Q: What does SevenNet-0+D3(BJ) (machine-learned potential) give for rhombohedral InSbSTe2 (R3m)?
A: The lowest optical phonon at the zone centre (negative if imaginary) is 33.87 cm⁻¹.

Task: estimate the GGA-PBE result for IrCoAl2 (Fm-3m).
Answer: density of states within about 0.2 eV of the Fermi level 0.416 states/eV per atom, mean Fermi velocity 3.381 10⁵ m/s, shear modulus (Hill average) 92.20 GPa, Young's modulus (Hill average) 240.2 GPa, elastic constant C11 282.3 GPa and elastic constant C12 162.9 GPa

Q: What does SevenNet-0 (machine-learned potential) give for ZrHf3O8 (Immm)?
A: The lowest optical phonon at the zone centre (negative if imaginary) is 74.13 cm⁻¹.

Task: estimate the GGA-PBE result for rhombohedral In2Ni4MnLu (R-3m) (+1.6% biaxial strain in the (0001) plane, other dimensions held).
Answer: magnetic moment 0.54 μB/atom

Task: estimate the MACE-MPA-0 (machine-learned potential) result for PbSnHf2O6 (P4/mmm).
Answer: lowest optical phonon at the zone centre (negative if imaginary) -144.1 cm⁻¹

Q: What does PET-OMat-S (machine-learned potential) give for tetragonal TiHfN2 (P4/mmm)?
A: The volume is 10.8 Å³/atom.

Q: What does MACE-MPA-0 (machine-learned potential) give for Sr2TiSnO6 (Amm2)?
A: The formation energy is -2.81 eV/atom.

Task: estimate the PBE+D3(BJ) result for Hg3SeTe2 (P3m1) (on the lattice of Cd3SeTe2).
Answer: calculated band gap 0.00 eV

Experiment gives Pt (Fm-3m) a C44 of 77 GPa (extrapolated to 0 K), a Poisson's ratio of 0.39, a longitudinal speed of sound of 3.96 km/s (298 K), a transverse speed of sound of 1730 m/s, or 1.73 km/s (293 K) and a Debye temperature of 229 K.
Q: What does GGA-PBE give for face-centered cubic Pt?
A: The elastic constant C44 is 65.57 GPa, the Poisson's ratio (Hill average) is 0.396, the longitudinal speed of sound in a polycrystal is 3.951 km/s, the transverse speed of sound in a polycrystal is 1.640 km/s and the elastic Debye temperature is 221.0 K.

Q: What does r²SCAN give for orthorhombic FePI (Pmn21)?
A: The hole mass (harmonic mean over directions) is 0.635 m_e.

Q: What does SevenNet-l3i5 (machine-learned potential) give for trigonal Pb2Pt (P31m)?
A: The bulk modulus is 26 GPa.

Q: What does HSE06@PBE give for cubic KBH4 (F-43m) (+2% uniaxial strain along [110])?
A: The calculated smallest direct gap is 7.653 eV.

Task: estimate the rSCAN result for orthorhombic Nb2Ta3N5 (Amm2) (remark: doubtful: it includes the strain energy of another functional's geometry).
Answer: formation energy -1.39 eV/atom

Q: What does GGA-PBEsol give for orthorhombic Sn3Cu6Ag6Sb (Pmm2)?
A: The lattice constant a is 4.511 Å, the lattice constant b is 5.783 Å, the lattice constant c is 9.955 Å, the density is 9.632 g/cm³, the mean distance to the nearest neighbour is 2.748 Å and the shortest distance from Ag to its first shell of neighbours is 2.693 Å.

Q: What does rSCAN give for ThCr2Si2-type Rh2BaAs2?
A: The density of states within about 0.2 eV of the Fermi level is 0.671 states/eV per atom.

Task: estimate the rigid-ion Morse (force field) result for orthorhombic Ti2SrBaO6 (Imm2) (+2.4% uniaxial strain along [100]) (remark: doubtful).
Answer: volume 12.6 Å³/atom

Task: estimate the MACE-MPA-0 (machine-learned potential) result for Ge5SiN8 (I-4) (remark: without LO-TO splitting).
Answer: highest zone-center phonon 831 cm-1

Q: What does r2SCAN+D3(BJ) give for AuScO2 (P4/mmm) (on the lattice of AuAlO2)?
A: The mean distance to the nearest neighbour is 2.004 Å and the mean distance from the Sc site to its 4 nearest neighbours is 1.794 Å.

Task: estimate the GGA-PBE result for orthorhombic ZrHfMgSrO6 (Pmm2) (remark: doubtful).
Answer: hole mass (harmonic mean over directions) 1.876 m_e

Task: estimate the r²SCAN result for cubic TlCe3 (Pm-3m) (+2% biaxial strain in the (001) plane).
Answer: magnetic moment 1.23 μB/atom

Task: estimate the r²SCAN result for D022 Al3Ta (I4/mmm) (remark: without LO-TO splitting).
Answer: highest zone-center phonon 369 cm-1

Task: estimate the revPBE result for cubic PtH (Fm-3m).
Answer: density of states within about 0.2 eV of the Fermi level 0.274 states/eV per atom and mean Fermi velocity 7.073 10⁵ m/s

As measured, LiF (Fm-3m) has a formation enthalpy of -616 kJ/mol, or -3.192 eV/atom (298 K).
Q: What does GGA-PBE give for wurtzite LiF?
A: The formation energy is -2.96 eV/atom.

Q: What does PBE+D3(BJ) give for hexagonal GaTlSeTe (P-6m2)?
A: The bulk modulus is 26 GPa.

Task: estimate the rev-vdW-DF2 result for monoclinic NiAsS3 (C2/m).
Answer: density 4.179 g/cm³, mean distance to the nearest neighbour 2.294 Å, lattice constant a 6.419 Å, lattice constant b 10.21 Å, lattice constant c 5.950 Å and β of the conventional cell 110.4 °

Q: What does PET-OMAD-S (machine-learned potential) give for Ge5Si7 (Pmm2)?
A: The volume is 21.0 Å³/atom.

As measured, SiC (P63mc) has a = 3.073, c = 10.115 Å (4H) and a density of 3.21 g/cm³ (4-layer polytype, ceramic, sintered, mixed 4H/6H, powder with 0.6 wt% O).
Q: What does GGA-PBE give for 4H-SiC (P63mc)?
A: The lattice constant a is 3.094 Å, the lattice constant c is 10.13 Å, the density is 3.172 g/cm³, the mean distance to the nearest neighbour is 1.894 Å, the shortest distance from C to its first shell of neighbours is 1.893 Å and the longest distance from C to its first shell of neighbours is 1.905 Å.

Q: What does RPBE give for cubic AlMo6Ti (Pm-3)?
A: The density of states within about 0.2 eV of the Fermi level is 0.746 states/eV per atom.

Task: estimate the r²SCAN result for tetragonal V4MnCs2O13 (I4mm).
Answer: largest spin moment on one atom 2.450 μB

Q: What does r²SCAN give for orthorhombic HfSi (Cmmm) (remark: without LO-TO splitting)?
A: The highest zone-center phonon is 318 cm-1.

Q: What does LAK give for tetragonal NbTi2N3 (I4/mmm) (+0.75% biaxial strain in the (001) plane)?
A: The density of states within about 0.2 eV of the Fermi level is 0.433 states/eV per atom.

Q: What does GGA-PBE give for tetragonal TiZrO4 (P4/nbm)?
A: The volume is 10.8 Å³/atom.